DFT results

r2SCAN+rVV10 gives the C_N defect in willemite-II silicon nitride (dopant: C, 12.5%) (remark: doubtful: the cells may be in different spin or electronic states, so their differences needn't come from the stated change) a total magnetic moment per cell of 1 μB and a highest spin moment of any atom of 0.393 μB.
PW91 gives the (100) face of BiTaTe4 (space group Pmn21) (t_film = 7.8 Å) a valence band maximum below the vacuum level of 4.65 eV.
DFT (PBEsol) predicts that Ru2VY (space group P4/mmm) has an average DOS within approximately ±0.2 eV of the Fermi level of 0.750 states/eV per atom and an average electron speed at the Fermi level of 2.721 10⁵ m/s.
PET-OMat-S (machine-learned potential) predicts that C5Ge4Pb (space group R3m) has an enthalpy of formation of 0.68 eV atom⁻¹.
DFT (PBEsol) gives the neutral Br_Cl defect in BrClNa6O2 (space group Fm-3m) (40-atom host supercell) a calculated maximum bandgap in the neighbourhood of the Fermi energy of 1.982 eV and a calculated E_gap (HOMO-LUMO) of 1.982 eV.
DFT (PBE) predicts that the (001) face of tin(II) fluoride (SnF2) (space group P41212) (t_film = 19.3 Å) has a surface energy per unit area of 0.16 J/m².
DFT-LDA gives CoNi3Si4Zr2 (space group C222) a total magnetic moment per atom of 0.08 μ_B/atom.
DFT-LDA gives a sheet of WReS3Te (space group P21/m) (3 layers) (remark: doubtful) a work function Φ of 4.89 eV.
DFT (PBEsol) predicts that As substituting for Si (next to 9 Si, 2 Ti and 3 Zr) in ZrTiSi4 (space group F222) (25% As) has an a of 4.959 angstrom, a lattice parameter b of 8.529 angstrom, a length of lattice vector c of 8.772 angstrom, an average nearest-neighbor distance at the 14-coordinate dopant site of 2.912 angstrom and a volumetric strain based on volume per atom of 2.441 %.
DFT (r2SCAN) gives the (11-20) surface of Cd2PCl (space group R3m) (4.3 Å film) an electron affinity (EA) of 3.59 eV.
optB88-vdW predicts that the (100) surface of Sc5InN6 (space group C2/m) (14.3 Å film) has an electron affinity (EA) of 3.61 eV.
PBE+D3(BJ) gives the Sb_Mo defect in MoSSe (space group P-3m1) (1 in every 8, with -3% equibiaxial strain parallel to (0001) in the ordered crystal's frame) (remark: doubtful) a total magnetic moment per cell of 0.250 μB and a highest spin moment of any atom of 0.041 μB.
DFT-LDA gives AlAs2GaIn2Sb2 (space group Pmm2) a bulk modulus of 57 GPa.
DFT-LDA gives Al2BiSb (space group P-4m2) an a of 4.398 angstrom and a length of lattice vector c of 6.199 angstrom.
DFT (PBEsol) predicts that the (001) face of B1 aluminum nitride (t_film = 18.2 Å) has a valence band maximum below the vacuum level of 4.80 eV. As measured, AlN (P63mc) has an ionisation energy of 9.5 eV (air-exposed epitaxial film, unchanged after sputter and anneal, synchrotron ARUPS).
DFT (r2SCAN) predicts that Sn3C2Ge (space group I-4m2) has an average DOS within approximately ±0.4 eV of the Fermi level of 0.282 states/eV per atom.
DFT (r2SCAN) gives Al6GaN8Sc (space group P1) (remark: doubtful: it includes the strain energy of another functional's geometry) an enthalpy of formation of -1.54 eV atom⁻¹.
PBE+D3(BJ) gives a neutral Se vacancy (3-fold site) in a sheet of Sb4SSe2Te3 (20-atom cell, from the pure elements) (remark: doubtful: it includes the strain energy of another functional's geometry) a ΔEf of 1.45 eV.
DFT (PBE) gives Al2CoNi (space group P4/mmm) an average DOS within approximately ±0.2 eV of the Fermi level of 0.458 states/eV per atom, an average electron speed at the Fermi level of 4.923 10⁵ m/s, a spin polarisation in the vicinity of the Fermi level of 21.99 % and a highest spin moment of any atom of 0.529 μB.
DFT (r2SCAN) gives the (110) face of rocksalt table salt (t_film = 18.1 Å) (remark: doubtful: it includes the strain energy of another functional's geometry) a surface energy per unit area of 0.40 J/m². When NaCl (Fm-3m) is measured, the surface energy is 0.3 J/m² (in air, splitting).
DFT (PBEsol) predicts that Ge2Si4W3 (space group C2/m) (remark: doubtful) has an average DOS within approximately ±0.2 eV of the Fermi level of 0.128 states/eV per atom.
MACE-MPA-0 (machine-learned potential) gives Ag4AuEu (space group Cmmm) an isotropic aggregate VS of 1.621 km/s and an elastic-constant Debye temperature TD of 193.0 K.
DFT (PBEsol) predicts that the (11-20) face of Ge2Si3Sn (space group P3m1) (4.0 Å thick hydrogen-passivated film) has a valence band maximum below the vacuum level of 4.99 eV.
rVV10 gives boron nitride (BN) (space group P-6m2) a V/N of 9.1 A^3/atom. When BN (F-43m) is measured, the volume is 5.91 Å³/atom (diffraction).
DFT (PBE) gives the neutral Si_C defect in CGe3Si3Sn (space group R3m) (32-atom host supercell) an average DOS within approximately ±0.4 eV of the Fermi level of 0.053 states/eV per atom.
PET-OMat-S (machine-learned potential) gives Mn (space group Fm-3m) a V/N of 11.2 A^3/atom. Experiment gives Mn (I-43m) a volume of 12.21 Å³/atom (298 K, diffraction).
DFT (PBE) predicts that the (010) face of AsNb2P (space group Imm2) (t_film = 8.6 Å) has a surface energy per unit area of 2.47 J/m².
PBE+D3(BJ) predicts that the P_Se defect in tetradymite-type Sb2SeTe2 (space group R-3m) (1 in every 7, with -0.8% equibiaxial strain parallel to (0001) in the ordered crystal's frame) has an a of 4.153 angstrom, a length of lattice vector c of 29.33 angstrom, an average nearest-neighbor distance at the 6-coordinate dopant site of 2.849 angstrom and a volumetric strain based on volume per atom of -0.724 %.
DFT (PBE) gives the Hf_Ti defect (12-fold site) in Rh5Ti3 (space group Pbam) (dopant: Hf, 8.33%) an average DOS within approximately ±0.4 eV of the Fermi level of 0.534 states/eV per atom.
HSE06@PBE predicts that a sheet of Bi2Sb2SeTe5 (space group C2/m) (1 layer) has an electron affinity (EA) of 4.20 eV.
DFT (PBEsol) gives the neutral Sn_i defect in BrClCs2I4Sn (space group I4mm) (36-atom cell, μi = μi(pure element)) (remark: doubtful) a ΔEf of -0.09 eV.
DFT (PBEsol) predicts that CoCuFe4O8 (space group F-43m) has a crystal density of 6.072 g/cc, a mean nearest-neighbour distance of 1.900 angstrom, an a of 8.033 angstrom, an average distance from Cu to its 4 nearest neighbors of 1.932 angstrom and an average distance from Co to its 4 nearest neighbors of 1.879 angstrom.